At the r²SCAN+rVV10 level, the point defect Co(Be) in wurtzite beryllium oxide (space group P6_3mc) (1 in 36) shows a theoretical largest spacing between adjacent energy levels near the Fermi level of 2.644 eV and a theoretical energy of the lowest unoccupied state relative to the highest occupied state of 2.615 eV. Experiment gives undoped BeO (wurtzite, P63mc) a band gap of 10.63 eV (77 K, direct).
At the optB88-vdW level, the point defect Ga(Cu) in wurtzstannite copper zinc silicon selenide (1 in 8) shows a theoretical largest spacing between adjacent energy levels near the Fermi level of 0.862 eV and a theoretical energy of the lowest unoccupied state relative to the highest occupied state of 0.862 eV. Measurements on undoped Cu2ZnSiSe4 (wurtz-stannite, Pmn21) find a band gap of 2.2 eV (300 K, indirect).
According to HISS, cesium manganese fluoride (CsMnF4) (space group P4/n) has a theoretical largest spacing between adjacent energy levels near the Fermi level of 5.256 eV, a theoretical energy of the lowest unoccupied state relative to the highest occupied state of 5.256 eV and a maximum spin magnetic moment on a single atom of 3.467 μB. Experiment gives it an ordered moment of 4 μB (for Mn, 2.2 K, neutron powder diffraction).
At the DD-RSH-CAM level, the point defect Ga(B) in silver tetracyanoborate (space group P-43m) (1 in 4) shows a theoretical largest spacing between adjacent energy levels near the Fermi level of 8.972 eV and a theoretical energy of the lowest unoccupied state relative to the highest occupied state of 8.972 eV.